Computed values

GGA-PBEsol gives BaPdO3 (P6322) (on the lattice of CaPdO3) (remark: without LO-TO splitting) an ω_max(Γ) of 714 cm⁻¹.
BEEF-vdW gives NiPdZn2As2 (P-4m2) (remark: without LO-TO splitting) an ω_max(Γ) of 218 cm⁻¹.
PET-MAD-S 1.6 (machine-learned potential) gives Mg₂La₂Pd (I4/mmm) (+1.5% (001) biaxial strain) (remark: without LO-TO splitting) an ω_max(Γ) of 213 cm⁻¹.
GGA-PBEsol predicts that Ga₃Al₃N₅As (P3m1) (remark: without LO-TO splitting) has an ω_max(Γ) of 734 cm⁻¹.
PET-OMat-S (machine-learned potential) gives Ru2Cu (P-6m2) (on the lattice of Ru2Rh) (remark: without LO-TO splitting) an ω_max(Γ) of 278 cm⁻¹.
HSE06 gives ordered Sn₀.₂₅Ge₀.₁₂₅Si₀.₆₂₅ (P4̄2m) (remark: without LO-TO splitting) an ω_max(Γ) of 449 cm⁻¹.
GGA-PBEsol predicts that Rb2PdF3Br (Amm2) (remark: without LO-TO splitting) has an ω_max(Γ) of 509 cm⁻¹.
HISS gives Cs₂GeCl₅Br (I4mm) (+0.8% strain applied along the [110] axis) (remark: without LO-TO splitting) an ω_max(Γ) of 320 cm⁻¹.
HSE06+D3 predicts that ordered BBr₀.₅I₂.₅ (Pm) (under 2 GPa pressure) (remark: without LO-TO splitting) has an ω_max(Γ) of 779 cm⁻¹.
r²SCAN gives MoNi (Pmma) (remark: without LO-TO splitting) an ω_max(Γ) of 254 cm⁻¹.
HSE06 predicts that WC-type ZrSe (P6̄m2) (remark: without LO-TO splitting) has an ω_max(Γ) of 245 cm⁻¹.
r²SCAN predicts that Hf2ZrTi3N6 (C2/m) (at 6 GPa) (remark: without LO-TO splitting) has an ω_max(Γ) of 569 cm⁻¹.
GGA-PBEsol predicts that Hg₂Zn₃S₂Te₃ (Imm2) (remark: without LO-TO splitting) has an ω_max(Γ) of 267 cm⁻¹.
When unstrained CdO (rocksalt, Fm-3m) is measured, the highest zone-centre phonon is 262 cm⁻¹ (infrared measurements). rev-vdW-DF2 predicts that CdO (Fm-3m) (-1.5% biaxial strain in the (110) plane) (remark: without LO-TO splitting) has an ω_max(Γ) of 298 cm⁻¹.
GGA-PBEsol gives ordered Ta₀.₅Nb₀.₅As (Imm2) (remark: without LO-TO splitting) an ω_max(Γ) of 276 cm⁻¹.
MACE-MPA-0 (machine-learned potential) gives KHgBiBr3Cl3 (P1) (remark: without LO-TO splitting) an ω_max(Γ) of 237 cm⁻¹.
r²SCAN gives RbMgAuSe₂ (Cmme) (remark: without LO-TO splitting) an ω_max(Γ) of 332 cm⁻¹.
r2SCAN+D3(BJ) gives Mo₃SnS₇Te (P3m1) ([11̄00] axis strained by +1%, remaining dimensions unchanged) (remark: without LO-TO splitting) an ω_max(Γ) of 445 cm⁻¹.
GGA-PBEsol predicts that CaLu₂O₄ (Fd3̄m) (remark: without LO-TO splitting) has an ω_max(Γ) of 578 cm⁻¹.
r²SCAN predicts that AuAlS₂ (C2/c) (+0.75% (001) biaxial strain) (remark: without LO-TO splitting) has an ω_max(Γ) of 448 cm⁻¹.
HSE06 predicts that ZrCo2BSi (I4mm) (remark: without LO-TO splitting) has an ω_max(Γ) of 532 cm⁻¹.
rVV10 predicts that Sb4S5 (P21) (remark: without LO-TO splitting) has an ω_max(Γ) of 322 cm⁻¹.
GGA-PBEsol gives NaNCO (R3̄) (same cell size and shape as AgNCO) (remark: without LO-TO splitting) an ω_max(Γ) of 2162 cm⁻¹.
BLYP gives RuPtAgAl (F4̄3m) (remark: without LO-TO splitting) an ω_max(Γ) of 220 cm⁻¹.